DFT results

Ba<sub>3</sub>ZrTi<sub>2</sub>O<sub>9</sub> (No. 25), under uniaxial strain of +2% in the [001] direction / rigid-ion Morse (force field) (remark: doubtful) / average volume per atom 13.7 Å3/atom
ferroelectric LiNbO<sub>3</sub> (No. 161), (10-10)-plane biaxial strain: -0.5% / PET-OMat-S (machine-learned potential) / E<sub>strain</sub> 0.379 meV/atom / mean in-plane normal stress in the tension-positive convention -1.107 GPa
RuCo (No. 166), shear strain of +5.4% between the [11-20] and [1-100] directions / WC (remark: not the ground state) / N(E) within ~0.2 eV of E<sub>F</sub> 1.378 states/eV per atom / avg. Fermi velocity v<sub>F</sub> 4.052 10⁵ m/s / spin polarization near the Fermi level -6.10 % / maximum spin magnetic moment on a single atom 0.872 Bohr magnetons
IrCu (No. 187) / PBE / average volume per atom 13.6 Å3/atom
ordered Si<sub>0.5</sub>Ge<sub>2.5</sub>N<sub>4</sub> (No. 6) / PET-OMat-S (machine-learned potential) / average volume per atom 12.3 Å3/atom
HfSi<sub>4</sub>C<sub>3</sub>Ge<sub>2</sub> (No. 119), uniaxial [001] strain of -3%, laterally clamped / PBEsol / N(E) within ~0.2 eV of E<sub>F</sub> 0.282 states/eV per atom / uniaxial stress σ (positive in tension) -6.878 GPa
LaYAl<sub>2</sub>O<sub>6</sub> (No. 123) / PBEsol / a 3.725 Å / unit-cell edge length c 7.446 Å / mass density 6.071 g/cm³ / mean distance to the closest neighbouring atom 2.006 Å
BaCl<sub>2</sub> (No. 189) / PBE+D3(BJ) / average volume per atom 28.8 Å3/atom; vs experimental value: BaCl2 (Fm-3m): volume = 32.95 Å³/atom (diffraction)
rock-salt RbF (Fm-3m) / GW (G0W0@PBEsol) / calculated minimum vertical band gap 9.164 eV; vs experimental value: band gap = 10.3 eV
Si<sub>2</sub>CGe (No. 8) / PBEsol / a 12.60 Å / lattice constant b 3.450 Å / unit-cell edge length c 6.121 Å / mass density 3.885 g/cm³ / mean distance to the closest neighbouring atom 2.039 Å / ∠(a, c) of the conventional cell 115.2 °
A-type Y<sub>2</sub>O<sub>3</sub> / PBEsol / calculated minimum vertical band gap 4.551 eV; vs experimental value: Y2O3 (Ia-3): band gap = 5.6 eV (approximate)
Ga4PAs3 (Pmm2) / LDA / electron effective mass m* 0.04 m₀; vs experimental value: GaP0.25As0.75 (alloy, F-43m): electron mass = 0.15 m_e (5.7e+18 carriers per cm³, 300 K, n-type, reflectivity and Faraday rotation)